Simulation summary

Calculations on CdZnMg₂Se₄ (Cm) (+3% biaxial strain in the (010) plane, other dimensions held) with PET-OMAD-S+D3(BJ) (machine-learned potential) yield an energy relative to the unstrained cell of 16.32 meV/atom and a mean in-plane stress, positive in tension of 3.300 GPa.
With r²SCAN, we obtain for GaAl₂Zn₆V₃ (C2/m) (at 8 GPa) a volume of 13.0 Å³ per atom.
Calculations on CdCu2ZnO4 (P-42m) with PBEsol yield a volume of 11.5 Å³ per atom.
With PBEsol, we obtain for BaRu2AsP (I4mm) a lowest optical phonon at the zone centre (negative if imaginary) of 82.05 cm⁻¹, a resistivity from phonons at 300 K (in the basal plane) of 22.30 μΩ cm, a resistivity from phonons at 300 K (along c) of 28.76 μΩ cm, an electron-phonon coupling constant λ of 0.218 and an electrons' mean free path at 300 K of 10.59 nm.
Calculations on Cd₄Cl₃FAt₄ (I4̄2m) with r²SCAN+rVV10+SOC yield a volume of 28.8 Å³ per atom.
Calculations on Lu₄N₂O₃ (C2/m) with r²SCAN+D3(BJ)-ATM yield a mean electronic relative permittivity of 5.048 and a long-wavelength refractive index (mean over directions) of 2.247.
With r²SCAN, we obtain for Al₃GaAs₂PSb (Pm) (+1% biaxial strain in the (001) plane) an energy relative to the unstrained cell of 2.329 meV/atom and a mean in-plane stress, positive in tension of 1.542 GPa.
With r²SCAN, we obtain for InZnCsBr₆ (P312) (remark: doubtful) a hole mass (harmonic mean over directions) of 1.629 m_e.
With rVV10, we obtain for BiSb₃Se₂Te₄ (Pm) a volume of 32.7 Å³ per atom.
With r²SCAN, we obtain for TiVCN (R3m) a lowest optical phonon at the zone centre (negative if imaginary) of 186.4 cm⁻¹.
With v2-sregTM, we obtain for AlRuBa₂O₆ (Fm3̄m) (remark: not the ground state) a largest spin moment on one atom of 1.828 μB.
In the lab, unstrained GaN (P63mc) shows a highest zone-centre phonon of 692 cm⁻¹ (300 K, inelastic x-ray scattering). With GAM, we obtain for wurtzite gallium nitride (+2% biaxial strain in the (10-10) plane) (remark: without LO-TO splitting) a top optical phonon of 608 cm⁻¹.
Calculations on Ti₂CN (P3̄m1) with SCAN yield a volume of 9.8 Å³ per atom.
With SG4, we obtain for rocksalt hafnium carbide (Fm3̄m) (+3% biaxial strain in the (111) plane) (remark: without LO-TO splitting) a top optical phonon of 425 cm⁻¹.
Calculations on ZnCdMg₂Te₄ (Pmm2) (+2.25% shear strain between [010] and [100]) with r²SCAN yield a static permittivity of 8.9.
With r²SCAN, we obtain for MgB₂C₂ (I4/mcm) an energy of formation of -0.13 eV per atom.